DFT results

formula, symmetry, case, method, remark, result, expt.
C-type Lu2Si2O7, -, +2% biaxial strain in the (001) plane, DFT-PBE, -, cell length a 6.899 angstrom; lattice parameter b 9.047 angstrom; cell length c 4.670 angstrom; density 6.055 g/cm^3; mean distance to the closest neighbouring atom 1.750 angstrom; d_min(Si–first shell) 1.645 angstrom, "Lu2Si2O7 (C2/m): a = 6.762, b = 8.835, c = 4.711 Å (293 K, X-ray diffraction, on the paper's own axes); unstrained Lu2Si2O7 (thortveitite type, monoclinic, C2/m): density = 6.23 g/cm³"
YbSnWO6, P4mm, -, DFT-r2SCAN, doubtful, density of states within about 0.2 eV of the Fermi energy 0.048 states/eV per atom, -